Calculated properties

| Crystal | Space group | experiment | Theory | Result |
|---|---|---|---|---|
| rhombohedral chromium sesquioxide | R3̄c | a = 4.961, c = 13.599 Å | vdW-DF3-opt2 | a-axis length 4.890 Å; unit cell dimension c 13.752 Å |
| rock-salt thulium monoarsenide | Fm3̄m | a = 5.711 Å (diffraction) | r2SCAN+rVV10 | a-axis length 5.693 Å |
| calcite-type gallium orthoborate | R3̄c | volume 8.53 Å³/atom (100 K, diffraction) | r2SCAN | volume per atom 9 A^3/atom |
| monoclinic neodymium(III) phosphate | P2₁/c | shear modulus 61 GPa (polycrystal), Young's modulus 157 GPa (monazite) | rev-vdW-DF2 | aggregate shear modulus 60.6 GPa; E_iso 156 GPa; orientation-averaged Poisson's ratio 0.287; C11 263 GPa; C12 68.6 GPa; C13 71.7 GPa |